Calculated properties

compound; space group; system; method; remark; result; measured
w-boron nitride; P63mc, hexagonal; -; GGA-PBE; without LO-TO splitting; maximum zone-center phonon frequency (no LO-TO splitting) 1116 cm-1; BN (hexagonal, AA' stacking, P63/mmc): highest zone-centre phonon 1366 cm⁻¹ (Raman spectroscopy)
AlHf2O8V; I-4, tetragonal; -; r²SCAN; -; effective mass of electrons 3.04 m_0; -
ordered GaP0.5As0.5; P3m1, trigonal; +4.5% biaxial strain in the (0001) plane; r²SCAN; -; out-of-plane strain ε_⊥ for the (0001) orientation -1.699 %; -
phenacite-type germanium nitride; -; -; GGA-PBE; -; calculated bandgap 2.21 eV; -
In3Ga3P4As2; Cm; -; GGA-PBE; -; calculated bandgap 0.28 eV; -
CoFe3MnNi; P4mm, tetragonal; -; LDA; -; magnetic moment 0.55 μB/atom; -
ordered Mg0.5Cd0.25Zn0.25O; Pm, monoclinic; -; GGA-PBEsol; -; minimum optical phonon frequency ω_min at the Γ point (imaginary modes negative) 75.07 cm-1; -
GaK2Li3O4; P21/c, monoclinic; +0.8% biaxial strain in the (001) plane; PET-OMat-S+D3(BJ) (machine-learned potential); -; "energy relative to the unstrained structure 0.571 meV/atom; average in-plane normal stress (+ tensile, − compressive) 0.927 GPa"; -
SnGe2Si3N8; Pm; -; PET-OMat-S (machine-learned potential); -; mean atomic volume 12.2 Å3/atom; -
ZrCr4N5; I4/mmm; on the lattice of ZrTi4N5; LDA; -; "avg. NN distance r_NN 1.975 Å; mean Cr-site bond distance (CN = 6) 2.124 Å"; -
Ba2O6PbZr; P4/mmm, tetragonal; -; r²SCAN; -; hole effective mass (harmonic mean over directions) 0.625 m_0; -
MgCo7O8; P3m1; +1.5% uniaxial strain along [0001], other dimensions held; GGA-PBE; not the ground state; calculated bandgap 0.00 eV; -
O6SnSr2Zr; P4/mmm, tetragonal; -; rigid-ion Morse (force field); -; mean atomic volume 14.0 Å3/atom; -
C2NbSi; P3m1, trigonal; -; GGA-PBE; -; mean atomic volume 12.3 Å3/atom; -
C6GeSi5; P3m1, trigonal; at 4 GPa; GGA-PBE; -; mean atomic volume 10.6 Å3/atom; -
Mg2O8Pd3; P63mc, hexagonal; -; r2SCAN+rVV10; doubtful: the k-points may have missed a band edge, or a crossing of bands; effective mass of electrons 1.30 m_0; -